Calculations on TaRu3O8 (No. 148) with PBEsol+SOC yield a density of states within about 0.4 eV of the Fermi level of 0.688 states/eV per atom.

Calculations on W2AlInS8 (No. 12) (C2/m ordered phase, 100% dissimilar pairs) with rMS-RPBEl (remark: doubtful: it includes the strain energy of another functional's geometry) yield a formation energy of -0.38 eV per atom.

With r2SCAN, we obtain for Ag3POSe3 (No. 8) a volume of 22.8 Å³ per atom.

Calculations on Sr2LuFeO6 (Fm-3m) with r2SCAN (remark: not the ground state) yield a mean electron effective mass of 0.87 electron masses.

With PET-MAD-S 1.6 (machine-learned potential), we obtain for In2BiS4 (No. 74) (remark: doubtful: it relaxed to a cell whose proportions differ from the given one's by over 8%; without LO-TO splitting) a highest zone-center phonon frequency of 275 cm⁻¹.

With PET-MAD-S 1.6+D3(BJ) (machine-learned potential), we obtain for W2MoS4Te2 (Cm) a shear modulus (Hill average) of 28.53 GPa, a Young's modulus (Hill average) of 69.19 GPa and a Poisson's ratio (Hill average) of 0.213.

With PET-OMAD-S (machine-learned potential), we obtain for Sc2SnN3 (No. 164) a volume of 11.6 Å³ per atom.

With r2SCAN+SOC, we obtain for C3H9Br2IS (No. 15) (under 4 GPa pressure) a volume of 12.2 Å³ per atom. As measured, C3H9Br2IS (C2/c) at ambient pressure has a volume of 15.46 Å³/atom (293 K, diffraction).